DFT results

With PET-MAD-S 1.6 (machine-learned potential), we obtain for rhombohedral Na2TaVO6 (space group R3) a volume per atom of 11.1 Å³/atom. With DFT-PBE, we obtain for tetragonal ZnIn2 (space group I4/mcm) a volume per atom of 23.3 Å³/atom. Calculations on cubic K3Bi with r2SCAN+D3(BJ) yield a theoretical VBM–CBM gap of 0.75 eV. Calculations on rhombohedral Al5P3As2 (space group R3m) with PET-OMAD-S+D3(BJ) (machine-learned potential) yield a VRH shear modulus G of 39.34 GPa, a VRH Young's modulus of 101.6 GPa, an elastic stiffness c11 of 142.8 GPa, an elastic stiffness c12 of 55.43 GPa, an elastic stiffness c13 of 45.42 GPa and an elastic stiffness c33 of 150.7 GPa. Calculations on the (110) surface of CsCl-type CsH (space group Pm-3m) (10.9 Å film) with DFT-PBEsol yield an ionization potential (IP) of 2.86 eV. Calculations on neutral Ni_Fe in cubic MnFeNi6 (space group Fm-3m) (32 atoms per supercell, pure elements as reference) with SevenNet-l3i5 (machine-learned potential) yield a formation energy E_f of 0.24 eV. With DFT-PBE, we obtain for Ga2In2AsPSb2 (space group Pm) a ΔE_mix vs. P3m1 GaInAsSb and P3m1 GaInPSb of 0.312 meV atom⁻¹. Calculations on a (110) slab of cubic ReSTe (space group F-43m) (8.8 Å slab) with LAK (remark: doubtful: it includes the strain energy of another functional's geometry) yield a surface energy of 1.01 J/m2. With DFT-PBEsol, we obtain for neutral Va_Sn (site 2 of 2) in monoclinic Sn3SiO8 (space group C2/m) (36 atoms per supercell, pure elements as reference) (remark: doubtful: it includes the strain energy of another functional's geometry) a formation energy E_f of 10.17 eV. With DFT-PBE, we obtain for a slab cut parallel to the (0001) plane of Ru (~13 Å thick, outermost Ru replaced by Pd) a near-Fermi-level density of states (DOS, window half-width ≈ 0.2 eV) of 1.034 states/eV per atom. With MACE-MPA-0 (machine-learned potential), we obtain for inverse perovskite Ca3PbO a longitudinal sound speed in the polycrystalline material of 4.706 km s⁻¹, a polycrystalline transverse sound velocity of 2.881 km s⁻¹ and a Debye temperature Θ_D from the average sound velocity of 330.1 K. With r2SCAN+D3(BJ), we obtain for an ultrathin sheet of monoclinic In2TeSe (space group Cm) (1 layer thick) a mean NN distance of 2.700 angstrom, a thickness d from the bottommost to the topmost atom of 5.716 angstrom, a lattice parameter a of 4.171 angstrom and a lattice parameter b of 7.186 angstrom. With DFT-HSE06, we obtain for trigonal Cd3Zn3S4Se2 (space group P3m1) a theoretical VBM–CBM gap of 2.14 eV. Calculations on monoclinic TiIrSi2 (space group P21/m) with PET-OMAD-S (machine-learned potential) yield a volume per atom of 13.9 Å³/atom. With DFT (LDA), we obtain for Ge substituting for Al (site 2 of 4) in Al4Se3S (space group P3m1) (1 in 16) a theoretical maximum gap around the Fermi energy of 0.724 eV and a theoretical E_LUMO − E_HOMO of 0.000 eV. Calculations on a (100) slab of monoclinic Ga6P3Sb2As (space group C2) (6.1 Å slab) with DFT-r2SCAN yield a surface energy of 0.67 J/m2. With MACE-MPA-0 (machine-learned potential), we obtain for tetragonal Co3Ni (space group P4/mmm) a formation energy from the elements of 0.01 eV/atom. With DFT-PBEsol, we obtain for a (11-20) slab of rhombohedral SnSi3 (space group R3m) (slab thickness 4.1 Å, H-passivated) an ionization potential (IP) of 4.99 eV. With DFT (LDA), we obtain for a (001) slab of orthorhombic Pb3Se2Te (space group Immm) (6.6 Å slab) a WF of 4.53 eV. With DFT-PBEsol, we obtain for tetragonal HfSnSiGeO8 (space group I-4m2) a bulk modulus of 211 GPa. Calculations on orthorhombic Sr6SiGeO2 (space group Imm2) with DFT (LDA) (remark: doubtful: it includes the strain energy of another functional's geometry) yield a formation energy from the elements of -1.57 eV/atom. With PBE+D3(BJ), we obtain for a (11-20) slab of trigonal Ga2AsSb (space group P3m1) (8.4 Å slab) an ionization potential (IP) of 4.92 eV. With DFT-PBEsol, we obtain for an ultrathin sheet of In3Ga3SeS2Te3 (remark: doubtful) an electron affinity (EA) of 4.53 eV. Calculations on neutral Se_i in 2H-WSe2 (W-rich chemical potentials, 24 atoms per supercell, biaxial ε_∥ = +0.5% in (0001)) with PET-OMat-S (machine-learned potential) (remark: doubtful: it includes the strain energy of another functional's geometry) yield a formation energy E_f of 4.74 eV. Calculations on monoclinic TiSiN2O (space group Cm) with DFT-PBE yield a hole effective mass (harmonic mean over directions) of 1.375 m0. With SevenNet-l3i5 (machine-learned potential), we obtain for a (11-20) slab of hexagonal HfWN2 (space group P-6m2) (8.8 Å slab) a surface energy of 1.42 J/m2. With HSE06@PBE, we obtain for the (001) surface of rock-salt SrS (space group Fm-3m) (14.9 Å film) an electron affinity (EA) of 1.76 eV. With rVV10, we obtain for an ultrathin sheet of trigonal PbBr2 (space group P3m1) (4-layer) (remark: doubtful) an ionization potential (IP) of 6.88 eV. Calculations on Nb4NiSi (space group P4/mcc) with DFT-PBEsol yield a lattice parameter a of 6.165 angstrom, a unit-cell edge length c of 4.924 angstrom, a density of 8.134 g/cm³, a mean NN distance of 2.552 angstrom and an avg. distance from Si to its 10 NNs of 2.618 angstrom. With HSE06@PBE, we obtain for an ultrathin sheet of 2H-WTe2 (1 layer thick) a theoretical VBM–CBM gap of 1.47 eV. In experiments on WTe2 (Pmn21), the band gap is 0.07 eV (nanostructure, 1 layer, micro-focus laser ARPES at 30-40 K). With HSEsol, we obtain for Sb_S (next to 1 Mg and 3 Zn) in rhombohedral Mg2CdZnS4 (space group R3m) (1 in every 16 substituted) a theoretical E_LUMO − E_HOMO of 0.000 eV. Calculations on neutral Va_S (next to 3 In) in a sheet of InGaS2 (36-atom host supercell) with DFT-PBEsol (remark: doubtful) yield an ionization potential (IP) of 5.89 eV.